With DFT (LDA), we obtain for a (11-20) slab of WC-type molybdenum monocarbide (8.8 Å thin film) a work function of 4.7 eV. When MoC (phase not stated) is measured, the work function is 3.8 eV.
With PBE+D3(BJ), we obtain for a 2D sheet of ordered AlTe0.5Se0.5 in R3m (N = 4 layers) a mean distance to the nearest neighbour of 2.549 Å, a height between the outermost atoms of 29.97 Å and a mean spacing of the layers of 8.318 Å.
Calculations on a sheet of Pb3CSe in P3m1 (2 layers) with rVV10 (remark: doubtful) yield a work function of 3.8 eV.
With DFT-PBEsol, we obtain for SrAl4 in I4/mmm a lattice constant a of 4.417 Å, a lattice constant c of 11.20 Å, a density of 2.971 g/cm³, a mean distance to the nearest neighbour of 2.783 Å and a shortest distance between two atoms of 2.594 Å. When it is measured, a = 4.461, c = 11.209 Å and the density is 2.948 g/cm³ (X-ray density).
With r2SCANh, we obtain for BaCaTi2O6 in P4mm a calculated band gap of 3.0 eV.
With DFT-PBEsol, we obtain for a neutral Ti-on-Si antisite (site 1 of 2) in TaTi3Si4 in Pmmm (32-atom cell) a mean outward shift of the defect site's first shell of neighbours of -0.004 Å and a largest shift of a host atom of 0.130 Å.
Calculations on Hf2Ti2NbN5 (hafnium titanium niobium nitride) in R3m with PET-OMat-S (machine-learned potential) yield a bulk modulus of 257 GPa.
Calculations on substitutional In on the Ta site in TaMoS3Te in P3m1 (1 out of 4) with DFT-PBEsol (remark: doubtful: it includes the strain energy of another functional's geometry) yield a substitution energy of 3.9 eV.
With DFT-PBEsol, we obtain for a 2D sheet of In6TeSe3S2 (remark: doubtful) an ionization potential of 6.1 eV.
With rev-vdW-DF2, we obtain for B substituting for Ge (site 3 of 6) in Ge6SiC in P3m1 (1 in 24) a density of states within about 0.4 eV of the Fermi level of 0.104 states/eV per atom.
Calculations on a (001) slab of anatase hafnium oxide in I41/amd (5.3 Å thin film) with PW91 yield a calculated band gap of 3.8 eV. As measured, bulk HfO2 (phase not stated) has a band gap of 5.65 eV (300 K).
Calculations on a (010) slab of ordered Ta0.5Nb0.5B in Amm2 (8.2 Å thin film) with DFT-PBEsol yield a mean distance to the nearest neighbour of 2.073 Å, a distance between the film's outermost nuclei of 6.400 Å and a shortest distance between two atoms of 1.789 Å.
With DFT-PBEsol, we obtain for a (110) slab of B2 potassium chloride (13.6 Å thin film) a calculated band gap of 4.2 eV. Experiment gives bulk KCl (rock-salt, Fm-3m) a band gap of 8.5 eV (approximate).
With r2SCAN+D3(BJ), we obtain for InAlSO2 in P1 (remark: doubtful: the cell and its end members may not have kept one structure) an energy of mixing from InAlO3 and InAlS3 in the R32 structure of 59.59 meV/atom.
With SevenNet-0 (machine-learned potential), we obtain for MnP-type PdGe in Pnma a formation energy of -0.5 eV/atom.
Calculations on a neutral Pb vacancy in alpha-PbO in P4/nmm (32-atom cell) with rev-vdW-DF2 yield a mean outward shift of the defect site's first shell of neighbours of 0.213 Å and a largest shift of a host atom of 0.213 Å.